Calculated properties

With PBEsol, we obtain for monoclinic Ni₄CuAgIn₆ (space group P2/m) (+1.6% axial strain in the [100] direction) a volume of 17.9 A^3/atom.
With AM05, we obtain for beta-Co a volume of 10.3 A^3/atom. In experiments on it, the volume is 11.13 Å³/atom (diffraction).